| Compound | Space group | Case | Functional | Calculated minimum direct band gap [eV] | experiment |
|---|---|---|---|---|---|
| ScOCl | P4/nmm | - | GGA-PBE | 4.181 | - |
| trigonal ordered Mg₀.₂₅Cd₀.₇₅O | P3m1 | - | GGA-PBE | 0.184 | - |
| willemite-II Si₃N₄ | - | - | PW91 | 4.229 | Si3N4 (Fd-3m): band gap 5.05 eV |
| rhombohedral HfNBr | R3̄m | fixed HfNCl cell | PBE+D3(BJ) | 2.435 | - |
| tetragonal ZnBa₃P₂Se | P4/mmm | fixed Ba₃ZnP₂S cell | HSE06@PBE | 1.388 | - |
| rhombohedral GaZnYO₄ | R3m | -1.6% biaxial strain parallel to (101̄0) | GGA-PBE | 2.402 | - |
| tetragonal AlGa₂As₂Sb | I4̄m2 | +1% biaxial strain parallel to (001) | HSE06 | 0.904 | - |
| cubic AlCsO₂ | Fd3̄m | - | HSE06 | 6.175 | - |